Simulation summary

GGA-PBEsol gives monoclinic scandium aluminate (ScAlO3) (C2/m) (+4.5% biaxial (001) strain at constant perpendicular cell length) a mh* (harmonic average over directions) of 2.401 m_0, an energy difference ΔE with respect to the unstrained lattice of 49.71 meV per atom and a mean in-plane stress (negative in compression) of 14.70 GPa.

GLLB-SC gives cubic MoCaSr2O6 (Fm-3m) (remark: doubtful) a mh* (harmonic average over directions) of 1.992 m_0.

r²SCAN predicts that rhombohedral ZnCdNI (R3m) (lattice parameters set to MgZnNI values) has a nearest-neighbor distance averaged over all atoms of 2.415 angstrom and a mean distance d_avg of the 3 nearest atoms from the Cd site of 2.411 angstrom.

r2SCAN+SOC gives cubic RuVSb (F-43m) (lattice parameters set to NbRuSb values) a modulus of rigidity (Hill average) of 43.80 GPa, a polycrystalline Young's modulus (Hill) of 117.3 GPa, a c11 of 191.7 GPa, a c12 of 85.93 GPa, a c44 of 38.62 GPa and a Poisson's ratio from the Hill-averaged bulk and shear moduli of 0.339.

GGA-PBEsol gives rhombohedral Sc2AlLaO6 (R32) a mean atomic volume of 12.2 Å3/atom.

GGA-PBE predicts that tetragonal Ga2ZnSiO6 (P4/mmm) (lattice parameters set to ZnIn2SiO6 values) has a density of states N(E) averaged over approximately EF ± 0.2 eV of 0.442 states/eV per atom.

In the lab, Sb2Te3 (R-3m) shows a shear modulus of 18 GPa (polycrystal, 300 K, resonant ultrasound) and a Young's modulus of 45 GPa (polycrystal, 300 K, resonant ultrasound). LDA predicts that Sb2Te3 (R-3m) has a modulus of rigidity (Hill average) of 29.65 GPa, a polycrystalline Young's modulus (Hill) of 74.63 GPa, a c11 of 91.13 GPa, a c12 of 25.29 GPa, a c13 of 39.23 GPa and a c33 of 74.11 GPa.

GGA-PBE gives orthorhombic Ni4CoSi10 (Immm) a density of states N(E) averaged over approximately EF ± 0.4 eV of 0.234 states/eV per atom.

GGA-PBEsol gives tetragonal GaAlB2N4 (P-42m) a calculated band gap of 3.24 eV.

GGA-PBEsol gives Na2CaZrO4 (P-1) a mean atomic volume of 12.9 Å3/atom.

GGA-PBE predicts that monoclinic WHfLi2O6 (C2) (ε_[001] = -0.8%, uniaxial) (remark: doubtful) has an electron effective mass m* of 2.77 m_0.

GGA-PBEsol gives Pb4SSe2Te (Pmm2) a lattice constant a of 4.345 angstrom, a lattice constant b of 12.27 angstrom, a unit cell dimension c of 4.369 angstrom, a calculated density of 8.174 g/cm3, a nearest-neighbor distance averaged over all atoms of 2.977 angstrom and a min. Pb–1NN distance of 2.895 angstrom.

LDA predicts that orthorhombic Na5RbS6 (Amm2) ((010) plane strained biaxially by +3%) has a mh* (harmonic average over directions) of 1.166 m_0, an energy difference ΔE with respect to the unstrained lattice of 5.255 meV per atom and a mean in-plane stress (negative in compression) of 1.324 GPa.

GGA-PBEsol gives TiSiC2 (P3m1) (-0.8% biaxial strain in the (0001) plane) an energy difference ΔE with respect to the unstrained lattice of 1.891 meV per atom and a mean in-plane stress (negative in compression) of -3.071 GPa.

MS2 gives a sheet of WNI (remark: doubtful) an E_vac − EF of 5.08 eV.

Experiment gives TlInS2 (monoclinic layered, C2/c) a smallest direct gap of 2.28 eV (300 K, optical measurements). HSE predicts that TlInS2-III (P63/mmc) has a calculated minimum direct band gap of 1.954 eV.

GGA-PBEsol gives orthorhombic SnGe2SiO8 (Imm2) ((100) plane strained biaxially by +3%) a mean atomic volume of 10.2 Å3/atom.

HSE06@PBE predicts that tetragonal Pb3S2Se (I4/mmm) (ε_[001] = +1%, uniaxial) has a calculated band gap of 0.75 eV.

r2SCAN+SOC gives cubic perovskite PbSnO3 (Pm-3m) (remark: doubtful) a mh* (harmonic average over directions) of 1.386 m_0.

GGA-PBEsol gives NaLi7O4 (Cm) (+0.5% biaxial strain in the (010) plane) a distance from oxygen to the furthest atom in its first coordination sphere of 2.291 angstrom and a strain component in the direction normal to (010) of -0.274 %.

LDA gives orthorhombic GaB3N4 (Imm2) (pressurized to 3 GPa) (remark: doubtful) a mh* (harmonic average over directions) of 0.774 m_0.

GGA-PBEsol gives a sheet of GeSb2SeTe3 (-2.4% biaxial strain in its plane) a mh* (harmonic average over directions) of 0.240 m_0, an energy difference ΔE with respect to the unstrained lattice of 10.30 meV per atom and an average in-plane stress (tensile positive) of -3.204 N/m.

GGA-PBEsol predicts that AgNi (P4/mmm) has a mean atomic volume of 13.4 Å3/atom.

GGA-PBEsol predicts that monoclinic Al2YScN4 (P2/m) ((010) plane strained biaxially by -4.5%) has a mean atomic volume of 9.9 Å3/atom.

MS2 gives monoclinic Ru2Cu3AgS6 (C2/m) a calculated band gap of 0.00 eV.

SevenNet-l3i5 (machine-learned potential) predicts that Mg5ZnS6 (R3) (remark: without LO-TO splitting) has a highest phonon wavenumber at q = 0 (without LO–TO splitting) of 337 cm⁻¹.

In the lab, ZrO2 (monoclinic, P21/c) shows a smallest direct gap of 5.3 eV (electron energy loss spectroscopy). PBE0@PBE predicts that monoclinic zirconia (ZrO2) (C2/m) has a calculated minimum direct band gap of 7.392 eV.

GFN1-xTB (tight binding) gives monoclinic Al3GaAs4 (Cm) (Cm ordering, 42% unlike pairs) a mean atomic volume of 22.2 Å3/atom.

GGA-PBEsol predicts that trigonal SnGa2Co6Mn3 (P-3m1) has a density of states N(E) averaged over approximately EF ± 0.4 eV of 0.554 states/eV per atom and a highest spin magnetic moment among all atomic sites of 2.852 μB.

GGA-PBE predicts that rhombohedral GaInO3 (R-3) ((0001) plane strained biaxially by +1%) (remark: without LO-TO splitting) has a highest phonon wavenumber at q = 0 (without LO–TO splitting) of 598 cm⁻¹.

GGA-PBEsol predicts that orthorhombic Mg3SSeTe (Imm2) has a modulus of rigidity (Hill average) of 14.05 GPa, a polycrystalline Young's modulus (Hill) of 38.27 GPa, a Poisson's ratio from the Hill-averaged bulk and shear moduli of 0.362, a polycrystalline longitudinal elastic wave velocity vl of 4.514 km/s and a transverse wave speed cT in a polycrystalline solid of 2.098 km/s.

PET-MAD-S 1.6 (machine-learned potential) gives rhombohedral PbAu4P10 (R3m) (remark: without LO-TO splitting) a highest phonon wavenumber at q = 0 (without LO–TO splitting) of 460 cm⁻¹.